Simulation summary

| Crystal | Symmetry | expt. | Method | Remark | Result |
|---|---|---|---|---|---|
| CaAl2Se4 | I422 | - | PET-MAD-S 1.6 (machine-learned potential) | - | elastic constant C44 24.84 GPa; Poisson's ratio (Hill average) 0.288; longitudinal speed of sound in a polycrystal 4.173 km/s; transverse speed of sound in a polycrystal 2.278 km/s; elastic Debye temperature 257.6 K |
| AlSb | P6<sub>3</sub>/mmc | AlSb (F-43m): Poisson's ratio = 0.268 (isotropic average of measured elastic constants), longitudinal speed of sound = 4.85 km/s (298 K), transverse speed of sound = 2.84 km/s; AlSb (zincblende, F-43m): Debye temperature = 292 K (300 K) | MACE-MPA-0 (machine-learned potential) | - | elastic constant C44 23.20 GPa; Poisson's ratio (Hill average) 0.356; longitudinal speed of sound in a polycrystal 3.742 km/s; transverse speed of sound in a polycrystal 1.771 km/s; elastic Debye temperature 206.7 K |
| Sc<sub>3</sub>Pt<sub>2</sub> | P-3m1 | - | SevenNet-l3i5 (machine-learned potential) | - | elastic constant C44 24.04 GPa; Poisson's ratio (Hill average) 0.375; longitudinal speed of sound in a polycrystal 3.751 km/s; transverse speed of sound in a polycrystal 1.677 km/s; elastic Debye temperature 203.9 K |
| Y3Pd2Sn3 | P-62m | - | MACE-MPA-0 (machine-learned potential) | - | elastic constant C44 41.00 GPa; Poisson's ratio (Hill average) 0.347; longitudinal speed of sound in a polycrystal 3.750 km/s; transverse speed of sound in a polycrystal 1.815 km/s; elastic Debye temperature 210.3 K |
| MnAgIn2Se4 | I-42m | - | MACE-MPA-0 (machine-learned potential) | - | elastic constant C44 9.77 GPa; Poisson's ratio (Hill average) 0.412; longitudinal speed of sound in a polycrystal 2.952 km/s; transverse speed of sound in a polycrystal 1.139 km/s; elastic Debye temperature 125.2 K |
| V<sub>3</sub>WAl<sub>2</sub>C<sub>2</sub> | P3m1 | - | PET-OMAD-S (machine-learned potential) | - | elastic constant C44 136.3 GPa; Poisson's ratio (Hill average) 0.227; longitudinal speed of sound in a polycrystal 6.856 km/s; transverse speed of sound in a polycrystal 4.073 km/s; elastic Debye temperature 585.2 K |
| Mg<sub>4</sub>Pd<sub>5</sub>Cu | P4/mmm | - | MACE-MPA-0 (machine-learned potential) | doubtful: the cell is unstable against strain in DFT | elastic constant C44 61.37 GPa; Poisson's ratio (Hill average) 0.337 |
| V<sub>2</sub>MoMn | F-43m | - | DFT (PBEsol) | - | elastic constant C44 74.46 GPa; Poisson's ratio (Hill average) 0.325; longitudinal speed of sound in a polycrystal 6.793 km/s; transverse speed of sound in a polycrystal 3.459 km/s; elastic Debye temperature 494.0 K |
| K5AuP2 | R-3m | - | PET-OMat-S (machine-learned potential) | - | elastic constant C44 5.49 GPa; Poisson's ratio (Hill average) 0.305; longitudinal speed of sound in a polycrystal 3.210 km/s; transverse speed of sound in a polycrystal 1.700 km/s; elastic Debye temperature 180.1 K |
| Ni<sub>2</sub>AgSi | P4/mmm | - | SevenNet-l3i5 (machine-learned potential) | - | elastic constant C44 42.57 GPa; Poisson's ratio (Hill average) 0.313; longitudinal speed of sound in a polycrystal 4.351 km/s; transverse speed of sound in a polycrystal 2.268 km/s; elastic Debye temperature 324.1 K |
| Ru<sub>2</sub>CoNi<sub>2</sub>Al<sub>5</sub> | P4mm | - | MACE-MPA-0 (machine-learned potential) | - | elastic constant C44 106.6 GPa; Poisson's ratio (Hill average) 0.260; longitudinal speed of sound in a polycrystal 6.791 km/s; transverse speed of sound in a polycrystal 3.868 km/s; elastic Debye temperature 549.4 K |
| NaRhS<sub>2</sub> | P-3m1 | - | r2SCAN meta-GGA | - | elastic constant C44 32.41 GPa; Poisson's ratio (Hill average) 0.268; longitudinal speed of sound in a polycrystal 5.424 km/s; transverse speed of sound in a polycrystal 3.053 km/s; elastic Debye temperature 387.5 K |